DFT results

When Lu3InC (Pm-3m) is calculated with MACE-MPA-0 (machine-learned potential), the energy of formation is -0.61 eV/atom.
We ran SevenNet-0 (machine-learned potential) on Hg5ZnSe2Te4 (P3m1) and found that its shear modulus (Hill average) is 8.73 GPa, its Young's modulus (Hill average) is 24.25 GPa, its elastic constant C11 is 47.46 GPa, its elastic constant C12 is 28.81 GPa, its elastic constant C13 is 28.61 GPa and its elastic constant C33 is 60.32 GPa.
We ran PET-MAD-S 1.6+D3(BJ) (machine-learned potential) on KRbCu2C4 (P4/mmm) (superlattice with 2/2 periodicity) and found that its volume is 23.3 Å³/atom.
When a sheet of Sb2S2Te is calculated with r2SCAN+D3(BJ), the calculated smallest direct gap is 1.373 eV.
When Zr2V2GeSi (P4mm) is calculated with PBEsol, the volume is 16.2 Å³/atom.
We ran PBEsol on ZrPd2Zn (P63/mmc) and found that its energy of formation is -0.66 eV/atom.
We ran HSE06 on CoNiAlSi2 (P2/m) (1 + 1 superlattice) and found that its density of states within about 0.4 eV of the Fermi level is 0.177 states/eV per atom.
We ran PBEsol on NbIn (R-3m) and found that its volume is 20.3 Å³/atom.
When CrFeIr2 (Pmm2) (superlattice with 1/1 periodicity) is calculated with PBEsol, the mean distance from Fe to its 12 nearest neighbours is 2.583 Å.
When Mg2ZrTiO6 (R3) (superlattice with 1/1 periodicity) is calculated with PBEsol+DMFT, the largest lasting moment of a d shell in the paramagnet is 0.000 μB and the largest instantaneous moment of a d shell is 1.158 μB.
We ran r²SCAN on Pd3Cu2 (R-3m) and found that its lattice constant a is 2.706 Å, its lattice constant c is 32.38 Å, its density is 10.83 g/cm³, its mean distance to the nearest neighbour is 2.581 Å and its mean distance from Pd to its 12 nearest neighbours is 2.725 Å.
We ran AM05 on TaZn3 (P-6m2) (remark: doubtful: it includes the strain energy of another functional's geometry) and found that its energy of formation is 0.07 eV/atom.
We ran r²SCAN on HfTiAg2 (Pmm2) (superlattice with 3/3 periodicity) and found that its mean distance from Hf to its 12 nearest neighbours is 3.050 Å.
When IrRhGe2 (P21/c) (2 + 2 superlattice) is calculated with r²SCAN, the energy of formation is -0.45 eV/atom.
When Sc2VPO8 (I-4m2) (superlattice with 1/1 periodicity) is calculated with OFR2, the hole mass (harmonic mean over directions) is 5.127 m_e.
When Hf3Zr3MnInBi (P3) (superlattice with 2/2 periodicity) is calculated with MACE-MPA-0 (machine-learned potential), the bulk modulus is 100 GPa.
When SrPdAu4 (P-6m2) is calculated with HSE06, the calculated band gap is 0.00 eV.
We ran PBEsol on In2SeS (P4/mmm) (superlattice with 1/1 periodicity) and found that its bulk modulus is 62 GPa.
We ran rVV10 on a sheet of Ca2In2S5 (double layer, interlayer rotation 180°, S–S eclipsed across the interface) and found that its ionization energy is 5.78 eV.
When MnNiN (P21212) (superlattice with 2/2 periodicity) is calculated with SevenNet-0 (machine-learned potential), the shear modulus (Hill average) is 36.40 GPa, the Young's modulus (Hill average) is 101.5 GPa, the Poisson's ratio (Hill average) is 0.394, the longitudinal speed of sound in a polycrystal is 5.361 km/s, the transverse speed of sound in a polycrystal is 2.243 km/s and the elastic Debye temperature is 353.4 K.
When EuFCl (P4/nmm) is calculated with r²SCAN, the volume is 19.3 Å³/atom.
When a sheet of iron dichloride (2L, parallel, top-layer Cl over bottom-layer Fe) is calculated with r2SCAN+rVV10, the calculated band gap is 0.00 eV.
Measurements on W2B (I4/mcm) find a volume of 12.26 Å³/atom (diffraction). When tungsten hemiboride (I4/mcm) is calculated with HSE06, the volume is 12.2 Å³/atom.
When VAg2 (C2/m) is calculated with LAK (remark: doubtful: it includes the strain energy of another functional's geometry), the energy of formation is 0.53 eV/atom.
When AgScS2 (I-42d) is calculated with MACE-MPA-0 (machine-learned potential), the shear modulus (Hill average) is 7.70 GPa, the Young's modulus (Hill average) is 21.94 GPa, the elastic constant C11 is 52.27 GPa, the elastic constant C12 is 46.03 GPa, the elastic constant C13 is 47.42 GPa and the elastic constant C33 is 53.62 GPa.
We ran rVV10 on NbSeSH (R3m) (superlattice with 2/2 periodicity) and found that its volume is 16.4 Å³/atom.
We ran PBEsol on TiZnGa (P63/mmc) and found that its elastic constant C33 is 206.7 GPa, its elastic constant C44 is 95.84 GPa, its Poisson's ratio (Hill average) is 0.218, its longitudinal speed of sound in a polycrystal is 5.925 km/s, its transverse speed of sound in a polycrystal is 3.556 km/s and its elastic Debye temperature is 477.0 K.
When TiNbW2C3 (Cm) (superlattice with 1/1 periodicity) is calculated with r²SCAN, the energy of formation is -0.51 eV/atom.
We ran r2SCAN+rVV10 on Ba2La4FeCo (R3m) (superlattice with 2/2 periodicity) and found that its density of states within about 0.4 eV of the Fermi level is 1.081 states/eV per atom.
When SrCuO2 (Cmcm) is calculated with AM05+U, the density of states within about 0.4 eV of the Fermi level is 0.178 states/eV per atom.
When V2Ru3Ge2 (R3m) is calculated with PBEsol, the density of states within about 0.4 eV of the Fermi level is 0.381 states/eV per atom.
We ran MS-B86bl on CdHfPd2 (Fm-3m) (remark: doubtful: it includes the strain energy of another functional's geometry) and found that its energy of formation is -0.63 eV/atom.